DFT results

GGA-PBE predicts that Cu₂O₅Se [C2/m, No. 12] has a maximum atom-resolved spin moment of 0.351 Bohr magnetons.
GGA-PBEsol gives the (0001) surface of EuCd2As2 [P-3m1] (21.8 Å film) a maximum atom-resolved spin moment of 6.781 Bohr magnetons.
GGA-PBEsol gives tellurium substituting for chlorine in ClIRb₂ [P4/mmm, No. 123] (substitution level 1/8) (remark: doubtful) a maximum atom-resolved spin moment of 0.306 Bohr magnetons.
HSE06 hybrid DFT gives Cl₃CsNi [P6₃/mmc, No. 194] a maximum atom-resolved spin moment of 1.687 Bohr magnetons. Measurements on it find an ordered moment of 1.05 μB (for Ni, extrapolated to 0 K).
GGA-PBE predicts that HfO₈Ti₂V [Cm, No. 8] has a maximum atom-resolved spin moment of 0.946 Bohr magnetons and an alloy formation enthalpy from the Cm parent compounds Ti₃VO₈ and Hf₃VO₈ of 15.20 meV per atom.
DFT-LDA gives the (100) surface of CrGeTe2 [Pnnm] (6.8 Å film) a maximum atom-resolved spin moment of 3.713 Bohr magnetons.
PW91 predicts that the (001) surface of MnWO4 [P2/c] (7.5 Å film) has a maximum atom-resolved spin moment of 4.291 Bohr magnetons.
rSCAN predicts that MgNi₂O₄ [I4₁/a, No. 88] has a maximum atom-resolved spin moment of 0.850 Bohr magnetons.
GGA-PBE predicts that a neutral native oxygen interstitial in O₂Si [P6₃22, No. 182] (36-atom simulation cell) (remark: doubtful) has a maximum atom-resolved spin moment of 1.488 Bohr magnetons.
HSE06 hybrid DFT predicts that Ni₂O₄Zn [Fd3̄m, No. 227] has a maximum atom-resolved spin moment of 1.143 Bohr magnetons.
LDA+U predicts that an atomically thin sheet of Br₂NiO₂Ti [Pmm2, No. 25] (1-layer) has a maximum atom-resolved spin moment of 1.610 Bohr magnetons.
LDA+U gives an atomically thin sheet of Cl₂CrO₂V [Pmm2, No. 25] (2-layer-thick film) a maximum atom-resolved spin moment of 2.944 Bohr magnetons.
PBE+D3(BJ) predicts that INdO [P4/nmm, No. 129] has a maximum atom-resolved spin moment of 2.873 Bohr magnetons.
GGA-PBEsol gives rutile-type F₂Mn a maximum atom-resolved spin moment of 4.101 Bohr magnetons. Measurements on it find an ordered moment of 5 μB (rutile, for Mn).
HSEsol gives 1T-Te₂V a maximum atom-resolved spin moment of 1.717 Bohr magnetons.
PBE+D3(BJ) predicts that iron substituting for molybdenum in MoS₄W [P6̄m2, No. 187] (substitution level 1/4) has a maximum atom-resolved spin moment of 1.763 Bohr magnetons.
GGA-PBEsol predicts that Al₂BiO₆Ru [R3, No. 146] has a maximum atom-resolved spin moment of 0.746 Bohr magnetons.
r2SCAN meta-GGA gives the (100) surface of MgCoO2 [Pmn21] (4.9 Å film) (remark: not the ground state) a maximum atom-resolved spin moment of 2.440 Bohr magnetons.
GGA-PBEsol gives a (111)-oriented cubic EuF₂ surface (film 13.3 angstroms in thickness) a maximum atom-resolved spin moment of 6.663 Bohr magnetons.
rev-vdW-DF2 gives a sheet of MnTiI6 [R3] (2 layers) a maximum atom-resolved spin moment of 4.203 Bohr magnetons.
GGA-PBE predicts that selenium substituting for chlorine in ClRb [R3̄m, No. 166] (+1% biaxial strain in the (111) plane, 1/16 doping) (remark: doubtful) has a maximum atom-resolved spin moment of 0.737 Bohr magnetons.
DFT-LDA gives an atomically thin sheet of CdCl2-type Cl₂Co (4-layer-thick film) a maximum atom-resolved spin moment of 2.407 Bohr magnetons.
r2SCAN meta-GGA predicts that a neutral hydrogen interstitial defect in AlGaN₂ [P3m1, No. 156] (36-atom simulation cell) has a maximum atom-resolved spin moment of 0.279 Bohr magnetons.
r2SCAN+D3(BJ)-ATM gives a (100)-oriented AlLi₂O₄V surface [Pmmn, No. 59] (film 8.1 angstroms in thickness) a maximum atom-resolved spin moment of 1.448 Bohr magnetons.